Computed values

Crystal, Space group, System, Theory, Average volume per atom [Å3/atom], measured
intermetallic Li₂AgBi, P4/mmm, "P4/mmm chemical order, 33% hetero-pairs", PET-OMAD-S (machine-learned potential), 18.6, Li2AgBi (F-43m): volume 19.10 Å³/atom (diffraction)
copper gallium selenide (CuGa₅Se₈), P-42m, uniaxial [110] strain of -3.6%, GGA-PBEsol, 23.0, -
CuTlSe2, I-42d, -1.5% biaxial strain in the (110) plane, LDA, 23.9, unstrained CuTlSe2 (I-42d): volume 24.81 Å³/atom (diffraction)
cobalt nickel silicide (Co₄NiSi₁₀), C2/m, uniaxial [001] strain of -1.6%, GGA-PBE, 12.8, -
In2AlGaTe6, P1, -, MACE-MPA-0 (machine-learned potential), 35.7, -
ZrTi2S4Se2, P3m1, -, PBE+D3(BJ), 20.0, -
HfNbTi2O8, Cmm2, -1% uniaxial strain along [100], GGA-PBEsol, 11.1, -
indium gallium aluminum antimonide (In₂GaAl₂Sb₅), R3m, uniaxial [1-100] strain of +0.5%, PBE+D3, 32.4, -